| formula | symmetry | system | theory | remark | volume [Å³ per atom] | lab value |
|---|---|---|---|---|---|---|
| B2 Hf3 N1 | P-3m1, #164 | ε_[0001] = +1.2%, uniaxial | DFT (PBEsol) | - | 12.9 | - |
| Al1 O6 Sc1 Zn3 | R3m, #160 | (11-20) plane strained biaxially by -0.75% | DFT (r2SCAN) | - | 11.1 | - |
| Al1 Na1 O8 W2 | P-3m1, #164 | - | hybrid DFT (HSE06) | - | 14.3 | - |
| Na1 O4 S1 | P-1, #2 | - | DFT (r2SCAN) | - | 12.6 | volume 12.66 Å³/atom (150 K, diffraction) |
| As1 B2 P1 | R3m, #160 | (10-10) plane strained biaxially by -2.4% | DFT (PBEsol) | - | 12.1 | - |
| Al1 Ga1 In5 N7 | R3m, #160 | - | DFT (PBEsol) | - | 11.5 | - |
| Bi1 P1 S6 Sn1 | R3, #146 | - | MACE-MPA-0 (machine-learned potential) | - | 23.0 | - |
| Fe1 Ni4 Pd4 | C2/m, #12 | (100) plane strained biaxially by -2% | EAM (force field) | - | 12.7 | - |
| Pt2 Ta5 V1 | P-4m2, #115 | - | DFT (PBEsol) | - | 16.4 | - |
| Cu1 Mg2 Zr1 | I4/mmm, #139 | - | EAM (force field) | - | 18.9 | - |
| MgCdZn4Te6 | P3m1 | - | DFT-LDA | - | 29.5 | - |
| Ca2 Cd1 Co3 | R-3m, #166 | - | HSEsol | doubtful | 18.9 | - |
| Ge1 Hf1 O3 | Pm-3m, #221 | under an applied pressure of 6 GPa | DFT (r2SCAN) | - | 13.2 | - |
| Ca3 O7 Re2 | I4/mmm, #139 | - | DFT (r2SCAN) | - | 12.4 | - |
| C7H9N | Fdd2 | - | PET-OMat-S+D3(BJ) (machine-learned potential) | - | 9.0 | volume 9.48 Å³/atom (120 K, diffraction) |
| Al5 Co2 Ni2 Ru1 | P4mm, #99 | - | SevenNet-l3i5 (machine-learned potential) | - | 12.3 | - |